Calculated properties

## orthorhombic N [Immm], external pressure of 1.5 GPa
HSE06+D3 results
strong-absorption edge at α = 10 × 10⁴ cm⁻¹: 10.04 eV
spectral reflectance at 589 nm: 2.952 %
refractive index n (λ = 589 nm): 1.415
imaginary refractive index (589 nm): 0.000
refractive index n (λ = 193 nm): 1.507
imaginary refractive index (193 nm): 0.000
measured: N2 (solid) at ambient pressure: refractive index 1.22 (at 488 nm, 60 K)

## orthorhombic Ta3NbW2Ag2 [Pmm2], external pressure of 6 GPa
GGA-PBEsol results
near-Fermi-level density of states (DOS, window half-width ≈ 0.2 eV): 0.811 states/eV per atom

## trigonal Cd3Mg2Cu2As4 [P-3m1]
r²SCAN results
volume: 20.0 A^3/atom

## trigonal MgMoF6 [P-31c], +0.8% biaxial strain parallel to (0001)
HSE results
largest single-site spin moment (m_max): 1.295 μ_B
energy relative to the unstrained structure: 0.279 meV per atom
average in-plane stress (σxx + σyy)/2 (tensile > 0): 0.415 GPa

## CeAg3Sb2 [P-3m1]
HSE results
net spin moment: 0.17 Bohr magnetons per atom

## PdAuIn [I4mm], -1.5% uniaxial strain along [001]
r²SCAN results
unit-cell edge length a: 3.496 Å
unit-cell edge length c: 8.699 Å
mass per unit volume: 13.06 g/cc
nearest-neighbor distance averaged over all atoms: 2.841 Å
shortest Au–neighbor distance in the first coordination shell: 2.861 Å
distance from gold to the furthest atom in its first coordination sphere: 2.886 Å

## monoclinic TaW2ReS8 [Cm]
DFT-LDA results
remark: doubtful: it includes the strain energy of another functional's geometry
formation energy from the elements: -1.03 eV per atom

## rock-salt SrO, +1% biaxial strain parallel to (110)
SCAN results
calculated minimum direct energy gap: 3.880 eV
measured: unstrained SrO (NaCl structure, Fm-3m): smallest direct gap 5.79 eV (2 K, at X)

## orthorhombic Fe3Zn [Immm]
vdW-DF-cx results
near-Fermi-level density of states (DOS, window half-width ≈ 0.2 eV): 0.750 states/eV per atom
mean magnitude of the group velocity on the Fermi surface: 2.750 10⁵ m/s
spin polarization ratio near the Fermi energy: -0.60 %
largest single-site spin moment (m_max): 2.219 μ_B
relative energy vs. the Fm-3m polymorph: -18.87 meV per atom

## pyrite-type PbO2, +1.5% uniaxial strain parallel to [001]
TM results
volume: 13.2 A^3/atom
measured: unstrained PbO2 (P42/mnm): volume 13.87 Å³/atom (diffraction)

## AgCuAuI2Br2 [C2]
GGA-PBEsol results
calculated band gap: 0.00 eV

## tetragonal Ca3Ag2Ga [P4/mmm], (100) in-plane biaxial strain of +2%, no out-of-plane cell relaxation
HISS results
near-Fermi-level density of states (DOS, window half-width ≈ 0.2 eV): 0.531 states/eV per atom
energy relative to the unstrained structure: 5.352 meV per atom
average in-plane stress (σxx + σyy)/2 (tensile > 0): 1.592 GPa